Computed values

BiSbSeS2, sheet | DFT (LDA) | ionization potential: 6.0 eV
YPtBi (F-43m), (110) surface, 9.5 Å film | DFT-PBEsol (remark: doubtful: the k-points may have missed a band edge, or a crossing of bands) | ionization potential: 3.7 eV
TiO2(B) (C2/m), (001) surface, 12.5 Å film | DFT (r2SCAN) | ionization potential: 7.2 eV [lab value: TiO2 (P42/mnm): ionisation energy 7.36 eV (single crystal, (001) face, photoelectron spectroscopy)]
rhombohedral ordered Ga0.5Al0.5Sb (R3m, #160), (11-20) face, d_slab = 8.6 Å | HSE06@PBE | ionization potential: 4.9 eV
PbSnO3 (Cmcm), (110) surface, 9.3 Å film | DFT (r2SCAN) | ionization potential: 5.6 eV
tetragonal LiCuBr2 (P-4m2, #115), freestanding sheet, 4-layer | rSCAN | ionization potential: 5.7 eV
monoclinic TaVO5 (P2_1/m, #11), (010) face, d_slab = 7.4 Å | DFT-PBEsol | ionization potential: 6.7 eV
KCaCO3F, (11-20)-oriented film, ~8 Å thick | DFT-PBE | ionization potential: 5.7 eV